Calculated properties

La2Pb2S3OCl2 [Pm] by B3LYP -> calculated bandgap 2.61 eV
ordered Ge1.5Si1.5C [#25], under an applied pressure of 1.5 GPa by DFT-HSE06 -> calculated minimum direct band gap 0.399 eV
chalcopyrite MgSiN2 [I-42d] by DFT-r2SCAN -> calculated bandgap 4.04 eV [observed: MgSiN2 (Pna21): band gap 5.6 eV (X-ray emission and absorption)]
AlIn4PAs4 [#160], under uniaxial strain of -1% in the [11-20] direction by DFT-HSE06 -> lowest zone-center optical phonon frequency (negative if imaginary) 35.86 cm^-1
In3GaSb4 [R-3m] by DFT-HSE06 -> heat of formation 0.02 eV per atom
AlTe [#225], under uniaxial strain of -0.75% in the [001] direction by DFT-PBEsol -> mean density of states in a window of roughly ±0.2 eV centred on EF 0.435 states/eV per atom, average band velocity magnitude at EF 10.01 10⁵ m/s, ΔE vs. the undeformed cell 0.425 meV/atom, axial stress under uniaxial loading (tensile positive) -0.783 GPa
Pd2LaMg2 [#69] by SOGGA -> calculated bandgap 0.00 eV
InSbS4 [P2/m] by optPBE-vdW (remark: without LO-TO splitting) -> maximum zone-center phonon frequency (no LO-TO splitting) 321 cm^-1
Cu2SnTe3 [Imm2], +1% biaxial strain in the (010) plane by DFT-PBEsol -> mean density of states in a window of roughly ±0.2 eV centred on EF 0.156 states/eV per atom, ΔE vs. the undeformed cell 1.664 meV/atom, mean in-plane stress (negative in compression) 0.941 GPa
AuAgICl [#8] by DFT-PBEsol -> hole effective mass (harmonic mean over directions) 1.353 mₑ, Voigt–Reuss–Hill shear modulus 3.48 GPa, Young's modulus E in the Hill approximation 9.45 GPa, Hill-averaged Poisson ratio 0.357, polycrystalline longitudinal sound velocity 1.629 km/s
zinc-blende HgSe, under biaxial strain of -1% in the (110) plane by DFT-PBEsol -> volume 28.6 Å^3/atom [observed: unstrained HgSe (F-43m): volume 28.15 Å³/atom (diffraction)]
ordered Pt5Sn0.5Ge0.5 [#2] by r2SCAN+SOC -> mean density of states in a window of roughly ±0.4 eV centred on EF 0.743 states/eV per atom